Calculated properties

compound	symmetry	system	theory	remark	result	experiment
CIPS (CIPS)	-	(0 0 1) slab	r²SCAN	-	surface energy σ 0.04 J m⁻²	-
Ni3(PO4)2 (nickel phosphate)	Cmce, no. 64	-	r²SCAN+U	-	shear elastic modulus 88 GPa; Young's modulus of elasticity 225 GPa	-
AlFe2Rh2	R-3m, no. 166	-	r²SCAN	-	shear elastic modulus 83 GPa; Young's modulus of elasticity 217 GPa	-
ZB gallium arsenide	-	-	evGW0	-	calculated VBM–CBM gap 1.45 eV	band gap 1.35 eV (cubic)
wurtzite-stannite copper cadmium germanium sulfide	-	-	HSE06+D3	-	V/N 19.3 Å³/atom	volume 19.85 Å³/atom (diffraction)
Ag4CuLa5	P4/mmm, no. 123	neutral V_La center, in the lanthanum-rich limit	r²SCAN	-	E_form 1.21 eV	-
Fe3Co4	I4/mmm	-	r²SCAN	-	largest atomic magnetic moment 2.88 Bohr magnetons; volume magnetization μ0M 2.32 T; magnitude of the spin polarization at the Fermi level 66 %; energy change from FM to the most stable non-FM ordering 94 meV per magnetic atom	-
AsBeNa	P63/mmc, no. 194	-	r²SCAN	-	V/N 18.6 Å³/atom	volume 18.85 Å³/atom (diffraction)
Ca8Fe8La8O48RuSn7	P1, no. 1	-	r²SCAN+U	the magnetic order is undecided	net spin moment 0.03 μB/atom	-
CuPdTe4	P2/m, no. 10	-	r²SCAN	-	formation energy -0.17 eV/atom	-
ZnZr8N4	I4/m	interstitial Al	r²SCAN	with one Zn atom pushed out of its site	insertion voltage V_ins (one Al atom added) -0.11 V; V(host + one Al atom) − V(host) 19.3 Å^3	-
Al2Fe3Si3(0 1 0) surface	P-1, no. 2	-	RPBE	-	adsorption energy of atomic carbon at the GGA-RPBE level 2.17 eV	-
Ca11CrO16Sr4	I4/mmm, no. 139	-	r²SCAN0	the magnetic order is undecided	largest atomic magnetic moment 3.32 Bohr magnetons; volume magnetization μ0M 0.10 T	-
IrP15Tb16	Im-3m, no. 229	-	r²SCAN	4f moments left out	net spin moment 0.00 μB/atom	-
V3SiN	Cmcm	-	r²SCAN	-	net spin moment 0.00 μB/atom	-
Rb3Ta(O2)4	I-42m	-	r²SCAN	-	net spin moment 0.00 μB/atom	-